First-principles data

## B1 ZrN
DFT (PBEsol) results
electron-phonon interaction constant lambda: 0.691
mean free path of electrons at 300 K: 6.098 nm
lab value: electron–phonon coupling constant = 0.67

## B2 AlRu
r2SCAN meta-GGA results
electron-phonon interaction constant lambda: 0.392
mean free path of electrons at 300 K: 8.730 nm

## cubic ZrC, strained +2.25% in shear between [110] and [001]
DFT (PBEsol) results
electron-phonon interaction constant lambda: 0.172
mean free path of electrons at 300 K: 22.16 nm

## ZrOs in Pm-3m
DFT (PBEsol) results
electron-phonon interaction constant lambda: 0.128
mean free path of electrons at 300 K: 49.39 nm

## L12 Ni₃Si
r2SCAN meta-GGA results
remark: doubtful
electron-phonon interaction constant lambda: 0.125
mean free path of electrons at 300 K: 9.306 nm

## Al in Fm-3m
r2SCAN meta-GGA results
electron-phonon interaction constant lambda: 0.370
mean free path of electrons at 300 K: 27.53 nm
lab value: electron–phonon coupling constant = 0.42 (fcc, proximity tunnelling spectroscopy)

## CsCl-type CuPd
DFT (PBEsol) results
electron-phonon interaction constant lambda: 0.114
mean free path of electrons at 300 K: 27.58 nm

## WC-type NbN in P-6m2, -1% uniaxial strain along [11-20]
DFT (PBEsol) results
remark: doubtful
electron-phonon interaction constant lambda: 0.100
mean free path of electrons at 300 K: 22.20 nm
lab value: unstrained NbN (phase not stated): electron–phonon coupling constant = 0.95 (femtosecond pump-probe reflectivity)

## ε-ZrH₂ in I4/mmm, No. 139, -3.6% [100] uniaxial strain, lateral dimensions fixed
DFT (PBEsol) results
electron-phonon interaction constant lambda: 0.210
mean free path of electrons at 300 K: 14.49 nm

## ZrNbMo₂ in Fm3̄m, No. 225
r2SCAN meta-GGA results
remark: doubtful
electron-phonon interaction constant lambda: 0.771

## B2 RhAl in Pm-3m, at 4.5 GPa
DFT (PBEsol) results
electron-phonon interaction constant lambda: 0.112
mean free path of electrons at 300 K: 59.88 nm

## CsCl-type TaW
DFT (PBEsol) results
electron-phonon interaction constant lambda: 0.406
mean free path of electrons at 300 K: 12.54 nm

## D022 NbPd₃, strained +3.6% in shear between [001] and [110]
DFT (PBEsol) results
electron-phonon interaction constant lambda: 0.234
mean free path of electrons at 300 K: 12.00 nm

## 3C-Ag, strained +1.5% in shear between [110] and [001]
DFT (PBEsol) results
electron-phonon interaction constant lambda: 0.122
mean free path of electrons at 300 K: 52.60 nm
lab value: unstrained Ag (Fm-3m): electron–phonon coupling constant = 0.1 (point-contact (transport-like) lambda, free-electron model, point-contact spectroscopy)

## fluorite-type PtGa2 in Fm-3m
DFT (PBEsol) results
electron-phonon interaction constant lambda: 0.659
mean free path of electrons at 300 K: 7.760 nm

## AlB2-type ZrB₂, uniaxial strain ∥ [112̄0]: +1.6%
DFT (PBEsol) results
electron-phonon interaction constant lambda: 0.118
mean free path of electrons at 300 K: 49.01 nm

## PtCu₃ in Pm3̄m, No. 221, pressure: 6 GPa
DFT (PBEsol) results
remark: doubtful
electron-phonon interaction constant lambda: 0.119
mean free path of electrons at 300 K: 29.98 nm

## Be in P6₃/mmc, No. 194, -0.75% (101̄0) biaxial strain
DFT (PBEsol) results
electron-phonon interaction constant lambda: 0.169
mean free path of electrons at 300 K: 62.95 nm
lab value: unstrained Be (P63/mmc): electron–phonon coupling constant = 0.23 (by McMillan's formula, from measured Tc with mu* = 0.13)

## body-centered cubic K, uniaxial strain ∥ [110]: -1%
r2SCAN meta-GGA results
electron-phonon interaction constant lambda: 0.105
mean free path of electrons at 300 K: 63.96 nm
lab value: unstrained K (Im-3m): electron–phonon coupling constant = 0.13 (recommended thermodynamic lambda)

## LaIn3 in Pm-3m
r2SCAN meta-GGA results
remark: doubtful
electron-phonon interaction constant lambda: 0.594
lab value: electron–phonon coupling constant = 0.44 (by McMillan's formula, from Tc and heat capacity)

## ZrMo in Pm3̄m, No. 221
DFT (PBEsol) results
remark: doubtful
electron-phonon interaction constant lambda: 2.328
mean free path of electrons at 300 K: 1.554 nm

## CuAl₅ in P2/m, No. 10, lattice fixed to that of AgAl₅
DFT (PBEsol) results
electron-phonon interaction constant lambda: 0.622
mean free path of electrons at 300 K: 9.593 nm

## B32 LiAl, pressure: 5 GPa
DFT (PBEsol) results
electron-phonon interaction constant lambda: 0.250
mean free path of electrons at 300 K: 13.88 nm

## D022 TaAl₃, -2.4% (110) biaxial strain
DFT (PBEsol) results
remark: doubtful
electron-phonon interaction constant lambda: 0.115
mean free path of electrons at 300 K: 36.38 nm